Computed values

| Compound | Space group | System | Functional | Volume [Å³/atom] | experiment |
|---|---|---|---|---|---|
| rhombohedral GeSiC2 | R3m, #160 | pressure: 5 GPa | PET-OMat-S (machine-learned potential) | 11 | - |
| cubic ZrIr2Zn | Fm-3m, #225 | - | HSEsol | 15 | - |
| orthorhombic Al3PAs2 | Imm2, #44 | - | PBEsol | 22 | - |
| monoclinic Be2CdSe3 | Cc, #9 | - | HISS | 20 | - |
| monoclinic Cu2ScAlCl8 | C2, #5 | - | r2SCAN+D3(BJ) | 24 | - |
| Sc2AgZn | Cmcm | - | r2SCAN+D3(BJ)-ATM | 19 | - |
| rhombohedral Pt2AgB | R3m, #160 | - | PBEsol | 14 | - |
| Nb5Fe | Cmmm | - | HSE06 | 17 | - |
| tetragonal W2Ru2CuAl3 | P4mm, #99 | - | HSE12s+SOC | 14 | - |
| trigonal SnGe9Si2 | P3m1, #156 | - | GFN1-xTB (tight binding) | 24 | - |
| monoclinic Fr2CuAgS3O | Cm, #8 | - | PBEsol | 33 | - |
| tetragonal GaAl2N2P | I-4m2, #119 | - | PBEsol | 14 | - |
| tetragonal LiSrN | P42/mmc, #131 | - | PBEsol+D3(BJ) | 17 | - |
| YScCu4 | C2/m | - | PET-OMat-S (machine-learned potential) | 16 | - |
| CoInSi | P21/m | +1% biaxial strain in the (010) plane | r2SCAN+rVV10 | 15 | - |
| 2H-tungsten diselenide | - | - | r2SCAN+rVV10 | 21 | volume = 20.15 Å³/atom (diffraction) |
| BaAg2HfSeS3 | P1 | - | rev-vdW-DF2 | 26 | - |
| trigonal TiSnSe4 | P-3m1, #164 | - | rev-vdW-DF2 | 25 | - |
| zinc-blende SiGe | F-43m | +3.6% uniaxial strain along [001] | PBEsol | 22 | - |
| rhombohedral MgZn2Ga2O6 | R3m, #160 | - | optB88-vdW | 12 | - |
| monoclinic MgOBr | C2/m, #12 | - | r2SCAN+D3(BJ) | 17 | - |
| BaSb2O6 | P4/mmm | +2% biaxial strain in the (001) plane | vdW-DF-C09 | 15 | unstrained BaSb2O6 (P-31m): volume = 15.59 Å³/atom (294 K, diffraction) |
| rhombohedral K4AgCl5 | R-3m, #166 | - | optPBE-vdW | 29 | - |
| rhombohedral BaCuAs2 | R-3m, #166 | - | optB88-vdW | 24 | - |